YRh2NiB (P4/mmm) by MACE-MPA-0 (machine-learned potential) → Hill-averaged shear modulus GH 59.61 GPa, polycrystalline Young's modulus (Hill) 159.0 GPa, c11 283.5 GPa, c12 106.5 GPa, c13 97.69 GPa, c33 266.0 GPa
Ba2ZrTiN4 (#82), using the Ba2HfZrN4 cell parameters by HSE → computed lowest direct bandgap 3.073 eV
Tl4Bi (#164) by PET-OMat-S (machine-learned potential) → lowest zone-center optical phonon frequency (negative if imaginary) 16.03 cm-1
Lu10PN (P2/m) by HSE → DOS within ~0.4 eV of EF 0.862 states/eV per atom
TiNbSiGe (#25) by r²SCAN-L → cell volume per atom 16.0 A^3/atom
MnP-type NiSi (Pnma) by PBEsol+DMFT → largest persistent d-electron local moment in the paramagnet 0.018 μB, max. instantaneous d moment 0.973 μB, mass enhancement factor 1.106
InGa3Sb3As (#6) by r²SCAN → maximum zone-centre phonon frequency ω_max of the modelled cell 244.5 cm-1, mixing energy relative to InGa3Sb4 and InGa3As4 in the Pm structure -3.850 meV atom⁻¹
Na3Cl2Br (P-3m1) by GGA-PBEsol → cell volume per atom 23.2 A^3/atom
NiZnAs (#129) by SevenNet-l3i5 (machine-learned potential) → Hill-averaged shear modulus GH 17.83 GPa, polycrystalline Young's modulus (Hill) 50.37 GPa, c11 127.2 GPa, c12 68.68 GPa, c13 76.35 GPa, c33 182.2 GPa
CaLaPdCu (Amm2) by TPSS → DOS within ~0.2 eV of EF 0.688 states/eV per atom, Fermi-surface average of vF 3.844 10⁵ m/s
AlAsO4 (#227) by GGA-PBEsol → hole effective mass (harmonic mean over directions) 1.593 mₑ, Hill-averaged shear modulus GH 66.22 GPa, polycrystalline Young's modulus (Hill) 179.4 GPa, c11 231.5 GPa, c12 193.2 GPa, c44 141.7 GPa
CdAgPO4 (I-4) by r²SCAN+D3(BJ) → formation enthalpy -1.68 eV atom⁻¹
CuAg3 (Pm-3m) by WC → DOS within ~0.2 eV of EF 0.261 states/eV per atom, Hill-averaged shear modulus GH 40.34 GPa, polycrystalline Young's modulus (Hill) 109.7 GPa, c11 155.3 GPa, c12 117.5 GPa, c44 66.58 GPa
Hf2Ge (#140), [001], [110] shear strain component = +3% by r²SCAN (remark: without LO-TO splitting) → highest phonon wavenumber at q = 0 (without LO–TO splitting) 252 cm-1
Cs2RuBrCl5 (I4mm) by r²SCAN → net magnetization 0.22 μ_B/atom
NaNbS3 (#38) by PET-OMAD-S (machine-learned potential) (remark: without LO-TO splitting) → highest phonon wavenumber at q = 0 (without LO–TO splitting) 429 cm-1
Ni6Zn2N (#123) by r²SCAN → cell volume per atom 10.6 A^3/atom
Nb2VAu9 (#164) by GGA-PBEsol (remark: doubtful: two programs disagree under PBEsol) → net magnetization 0.61 μ_B/atom
LiRuF6 (P312) by HSE → cell volume per atom 12.4 A^3/atom
Cs2K2TiTe4 (#21) by DFT-LDA (remark: doubtful: it includes the strain energy of another functional's geometry) → formation enthalpy -0.87 eV atom⁻¹
CaBeF4 (I41/a) by HSE (remark: doubtful: it includes the strain energy of another functional's geometry) → formation enthalpy -3.75 eV atom⁻¹
AgAu3Al4 (#107) by r²SCAN → cell volume per atom 16.6 A^3/atom
tetragonal BaPbO3 (I4/mcm) by HSE → computed Eg 0.37 eV
Ba2AlIn3O8 (#143) by GGA-PBEsol (remark: doubtful: the cell and its end members may not have kept one structure) → mixing energy relative to BaAl2O4 and BaIn2O4 in the P6322 structure 12.40 meV atom⁻¹
TaMoAu2 (#65) by GGA-PBEsol → formation enthalpy 0.06 eV atom⁻¹
Pt3Rh (#221), under an applied pressure of 4 GPa by r²SCAN → lowest zone-center optical phonon frequency (negative if imaginary) 130.7 cm-1
CuAgCdGeS3Se (#1) by DFT-LDA → computed Eg 0.17 eV
Hg3ZnS2Te2 (#25), -2.4% isotropic strain within the (001) plane by PET-OMat-S+D3(BJ) (machine-learned potential) → cell volume per atom 28.1 A^3/atom
Ba2MnTeO6 (#225), -1.5% isotropic strain within the (001) plane by PBE0 (remark: not the ground state) → cell volume per atom 13.7 A^3/atom; vs observed: unstrained Ba2MnTeO6 (Fm-3m): volume = 13.84 Å³/atom (100 K, diffraction)
Ga3Al4P7 (#119) by HSE → cell volume per atom 20.5 A^3/atom
Rb2TlI3 (#71) by r²SCAN → maximum zone-centre phonon frequency ω_max of the modelled cell 87.65 cm-1
Ca2MgSe3 (#164) by SCAN+rVV10 → cell volume per atom 24.0 A^3/atom